Calculated properties

AM05 gives CdTe (at 1 GPa) a calculated smallest direct gap of 0.697 eV. Experimentally, CdTe (β, F-43m) at ambient pressure has a band gap of 1.44 eV (300 K). HSE gives orthorhombic AlNbO4 in Pnc2 (uniaxial [100] strain of +0.8%) a calculated smallest direct gap of 5.010 eV, an energy relative to the unstrained cell of 0.674 meV/atom and a uniaxial stress, positive in tension of 2.693 GPa. HSE gives Cs3RbS2 in P-4m2 a calculated smallest direct gap of 2.809 eV. PBEsol+D3(BJ) predicts that monoclinic Ba2ZnO2I2 in C2/m has a calculated smallest direct gap of 3.786 eV. HSE gives monoclinic Mg2LiInSe4 in Cm a calculated smallest direct gap of 2.256 eV. HSE predicts that monoclinic ordered Sc0.4In0.2Al0.4N in C2/m (+1% biaxial strain parallel to (001)) has a calculated smallest direct gap of 3.187 eV. HSE predicts that orthorhombic ordered Sn0.125Ge0.125Si0.75 in Pmm2 (at 1 GPa) has a calculated smallest direct gap of 0.836 eV. mTASK predicts that monoclinic TlPbFCl2 in P21/m has a calculated smallest direct gap of 5.385 eV. optB88-vdW gives triclinic ordered ScTe0.5Se1.5 in P1 (-3% biaxial strain parallel to (010)) (remark: doubtful: the gap is so narrow that the bands may be crossed or inverted) a calculated smallest direct gap of 0.392 eV. HSE gives LuInNb2O8 in Cm a calculated smallest direct gap of 5.534 eV. DSH predicts that orthorhombic BeHgZnSe3 in Imm2 (at the lattice parameters of BeHgZnS3) has a calculated smallest direct gap of 2.541 eV. GW (G0W0 from PBEsol) predicts that orthorhombic SiO2 in C2221 has a calculated smallest direct gap of 8.712 eV. Measurements on SiO2 (P42/mnm) find an optical gap of 8.75 eV (single crystal, 290 K, optical absorption threshold). rMS-RPBEl gives trigonal Zn5CdTe6 in P31m a calculated smallest direct gap of 1.245 eV. GLLB-SC predicts that trigonal Sr2CN2F2 in P-3m1 (uniaxial [1-100] strain of +0.5%) has a calculated smallest direct gap of 7.327 eV. WC predicts that layered LiNbO2 (+2.4% biaxial strain parallel to (11-20)) has a calculated smallest direct gap of 1.419 eV. evGW@r2SCAN gives cubic perovskite YAlO3 a calculated smallest direct gap of 6.240 eV.